DFT results

crystal, space group, system, theory, remark, volume [Å³/atom], measured
Au2HgSiSTe3, Cm, -, HSE06 hybrid DFT, -, 28.7, -
zincblende CoN, -, -, MACE-MPA-0 (machine-learned potential), -, 9.5, -
Zn8S5Se2Te, P3m1, +0.75% biaxial strain in the (0001) plane, r2SCAN meta-GGA, -, 21.6, -
Al2Se3, I41md, -, DFT (PBEsol), -, 27.2, Al2Se3 (Cc): volume = 24.63 Å³/atom (diffraction)
Tl3Na6SbAs2O12, No. 23, -, r2SCAN meta-GGA, -, 15.9, -
Hg5Se4Te, No. 156, -0.5% axial strain in the [0001] direction, DFT (PBEsol), -, 30.1, -
Mn4C3O, Cmmm, -, DFT (PBEsol), -, 8.5, -
UIr2Ge2, No. 139, +3% (001) biaxial strain, DFT (PBEsol), not the ground state, 17.7, -